Simulation summary

DFT (PBE) run on PbCO₃ (R3m, No. 160) finished: volume = 13.9 Å³ per atom [measured: PbCO3 (Pnma): volume = 13.54 Å³/atom (diffraction)]
DFT (PBEsol) run on WP (tungsten phosphide) (P-6m2, No. 187), (0001) in-plane biaxial strain of +3% finished: density of states within about 0.2 eV of the Fermi level = 0.465 states/eV per atom, mean Fermi velocity = 5.890 10⁵ m/s, energy relative to the unstrained cell = 30.48 meV/atom, mean in-plane stress, positive in tension = 10.97 GPa
DFT (PBE) run on MgBe4Au3 (R3) finished: volume = 13.3 Å³ per atom
PBE+D3(BJ) run on TaMoS₄ (tantalum molybdenum sulfide) (P-6m2, No. 187) finished: lattice constant a = 3.227 Å, lattice constant c = 12.00 Å, density = 6.218 g/cm³, mean distance to the nearest neighbour = 2.433 Å, shortest distance from Ta to its first shell of neighbours = 2.450 Å, longest distance from Ta to its first shell of neighbours = 2.450 Å
PET-OMat-S (machine-learned potential) run on Cu₂Al₃ intermetallic (P-3m1, No. 164), (0001) in-plane biaxial strain of -1.6% (remark: without LO-TO splitting) finished: top optical phonon = 344 cm⁻¹
DFT-LDA run on Mo2SeTe3 (P-6m2) (remark: doubtful: it includes the strain energy of another functional's geometry) finished: energy of formation = -0.37 eV per atom
DFT (PBEsol) run on Zn₂SeTe (R3m, No. 160) finished: calculated smallest direct gap = 0.510 eV [measured: ZnSe0.5Te0.5 (alloy, F-43m): band gap = 2.12 eV]
PBE+D3(BJ) run on SbAlSe₂Te (R3m, No. 160), in the unit cell of SbScSe₂Te finished: mean distance to the nearest neighbour = 2.746 Å, mean distance from the Al site to its 6 nearest neighbours = 2.737 Å
MACE-MPA-0+D3(BJ) (machine-learned potential) run on B₂NP (P-6m2, No. 187) finished: energy of formation = 0.06 eV per atom
HSE06 hybrid DFT run on AgAlO2 (Pna21), at 8 GPa finished: calculated band gap = 2.48 eV [measured: AgAlO2 (Pna21) at ambient pressure: band gap = 2.95 eV (powder)]
r2SCAN meta-GGA run on Sr₂OF₂ (Cmmm, No. 65) finished: volume = 17.0 Å³ per atom
DFT (PBE) run on Fe₃InO₆ (iron indium oxide) (R3, No. 146) finished: volume = 10.9 Å³ per atom
DFT (PBEsol) run on La₂Ti₂O₅S (P4/mmm, No. 123) finished: energy of formation = -3.01 eV per atom
DFT (PBEsol) run on LiCuSn (P63/mmc) finished: volume = 16.4 Å³ per atom
PW91 run on WMoZn12 (R-3m), -4.5% biaxial strain in the (0001) plane finished: net moment = 0.01 μB per atom
HSE06@PBE run on SbInSe₂Te (R3m, No. 160) (remark: doubtful: the step to a band edge, which was taken from another method's bands, may not hold here) finished: calculated band gap = 0.40 eV
DFT (PBEsol) run on ScGa₂Al₃N₆ (scandium gallium aluminum nitride) (Cm, No. 8) finished: hole mass (harmonic mean over directions) = 1.614 m_e
DFT (PBEsol) run on Si3GeN4SeO (P1), +1.5% biaxial strain in the (100) plane, other dimensions held (remark: doubtful) finished: hole mass (harmonic mean over directions) = 3.326 m_e
DFT-LDA run on MgZnTe₂ (magnesium zinc telluride) (P3m1, No. 156) finished: energy of formation = -0.59 eV per atom
DFT (PBE) run on CrNbCN (R3m, No. 160) finished: energy of formation = -0.51 eV per atom
DFT (PBEsol) run on Ge₃Si₃N₈ (R3, No. 146), (0001) in-plane biaxial strain of -3% finished: lattice constant a = 9.091 Å, lattice constant c = 5.848 Å, density = 4.930 g/cm³, mean distance to the nearest neighbour = 1.741 Å, shortest distance from N to its first shell of neighbours = 1.717 Å, longest distance from N to its first shell of neighbours = 1.838 Å
DFT (PBEsol) run on SrEuTi2O6 (Fm-3m), at 6 GPa finished: volume = 11.4 Å³ per atom
r2SCAN meta-GGA run on Pb₂TaSnO₆ (lead tantalum tin oxide) (P4/mmm, No. 123) finished: energy of formation = -1.90 eV per atom
DFT (PBEsol) run on SnGe₂C₃ (Cc, No. 9), Cc atomic arrangement finished: energy relative to the Imm2 order = -1.837 meV/atom
DFT-LDA run on alpha-Ta finished: density of states within about 0.2 eV of the Fermi level = 1.290 states/eV per atom, mean Fermi velocity = 6.328 10⁵ m/s, shear modulus (Hill average) = 75.65 GPa, Young's modulus (Hill average) = 203.9 GPa, elastic constant C11 = 315.1 GPa, elastic constant C12 = 176.5 GPa [measured: shear modulus = 69.3 GPa (ultrasonic interferometry at room temperature), Young's modulus = 190 GPa, C11 = 267 GPa (bcc), C12 = 161.1 GPa (bcc, single crystal, 300 K)]
r2SCAN meta-GGA run on Ti₄CN₃ (Pm-3m, No. 221), at 7.5 GPa finished: density of states within about 0.2 eV of the Fermi level = 0.355 states/eV per atom
Stillinger-Weber (force field) run on HgZn₅Se₆ (mercury zinc selenide) (Pm, No. 6), +2% (001) biaxial strain, out-of-plane dimension fixed finished: energy relative to the unstrained cell = 9.211 meV/atom, mean in-plane stress, positive in tension = 3.045 GPa
DFT (PBE) run on InGaAlSb3 (P3m1) finished: shear modulus (Hill average) = 24.21 GPa, Young's modulus (Hill average) = 61.08 GPa, elastic constant C11 = 78.32 GPa, elastic constant C12 = 27.30 GPa, elastic constant C13 = 22.04 GPa, elastic constant C33 = 85.06 GPa
SevenNet-0 (machine-learned potential) run on Sc₂PbTiO₆ (scandium lead titanium oxide) (P4/mmm, No. 123) finished: lowest optical phonon at the zone centre (negative if imaginary) = -412.2 cm⁻¹
DFT (PBE) run on InGa3Al2P6 (P3m1), on the lattice of InGa3Al2As6 finished: hole mass (harmonic mean over directions) = 0.200 m_e
MACE-MPA-0 (machine-learned potential) run on PbSrNb2O6 (P4/mmm) finished: volume = 13.7 Å³ per atom
DFT (PBE) run on Na₂OsS₄ (sodium osmium sulfide) (P-62m, No. 189) finished: calculated band gap = 0.00 eV